With DFT-PBE, we obtain for CoCu (P4/nmm) (remark: without LO-TO splitting) a highest optical phonon frequency at Γ of 266 cm-1.
Calculations on HfSi5C6 (P3m1) with PET-OMAD-S+D3(BJ) (machine-learned potential) (remark: without LO-TO splitting) yield a highest optical phonon frequency at Γ of 901 cm-1.
With DFT-PBEsol, we obtain for ordered Sn0.2Si0.8C (I-4m2) (remark: without LO-TO splitting) a highest optical phonon frequency at Γ of 874 cm-1.
With PET-MAD-S 1.6 (machine-learned potential), we obtain for Rb2PbSnI6 (P4/mmm) (remark: without LO-TO splitting) a highest optical phonon frequency at Γ of 124 cm-1.
With DFT-PBEsol, we obtain for tetragonal PbTiO3 (P4mm) (-0.75% biaxial strain in the (100) plane) (remark: without LO-TO splitting) a highest optical phonon frequency at Γ of 651 cm-1. Experiment gives unstrained PbTiO3 (tetragonal perovskite, P4mm) a highest zone-centre phonon of 626.8 cm⁻¹ (ceramic, 300 K, unpolarised Raman).
With PET-MAD-S 1.6 (machine-learned potential), we obtain for RbAgI2 (P-3m1) (at 3 GPa) (remark: without LO-TO splitting) a highest optical phonon frequency at Γ of 127 cm-1.
Calculations on Cs2MnPtI6 (P-3m1) with PET-OMat-S (machine-learned potential) (remark: without LO-TO splitting) yield a highest optical phonon frequency at Γ of 127 cm-1.
With DFT-PBEsol, we obtain for gamma-VH2 (Fm-3m) (remark: without LO-TO splitting) a highest optical phonon frequency at Γ of 1379 cm-1.
With PBE+D3(BJ), we obtain for 2H-WSe2 (+1% biaxial strain in the (0001) plane, other dimensions held) (remark: without LO-TO splitting) a highest optical phonon frequency at Γ of 302 cm-1. Measurements on unstrained WSe2 (P63/mmc) find a highest zone-centre phonon of 310 cm⁻¹ (resonant Raman scattering).
Calculations on BN (Fmm2) (-1.2% uniaxial strain along [100]) with GFN1-xTB (tight binding) (remark: without LO-TO splitting) yield a highest optical phonon frequency at Γ of 1288 cm-1. In the lab, unstrained BN (hexagonal, AA' stacking, P63/mmc) shows a highest zone-centre phonon of 1366 cm⁻¹ (Raman spectroscopy).
Calculations on TaNbW2S8 (P-6m2) with GFN1-xTB (tight binding) (remark: without LO-TO splitting) yield a highest optical phonon frequency at Γ of 438 cm-1.
With AM05, we obtain for TiNbN2 (C2/m) (remark: without LO-TO splitting) a highest optical phonon frequency at Γ of 597 cm-1.
Calculations on Al3As2Sb (P3m1) (+1.5% uniaxial strain along [0001]) with DFT-PBEsol (remark: without LO-TO splitting) yield a highest optical phonon frequency at Γ of 361 cm-1.
Calculations on CaFe2P2 (I4/mmm) with DFT-r2SCAN (remark: without LO-TO splitting) yield a highest optical phonon frequency at Γ of 425 cm-1.
Calculations on ordered Mg0.75Zn0.25O (P4/mmm) with rigid-ion Morse (force field) (remark: without LO-TO splitting) yield a highest optical phonon frequency at Γ of 668 cm-1.
With DFT-PBEsol, we obtain for Co3Fe (Pm-3m) (remark: without LO-TO splitting) a highest optical phonon frequency at Γ of 308 cm-1.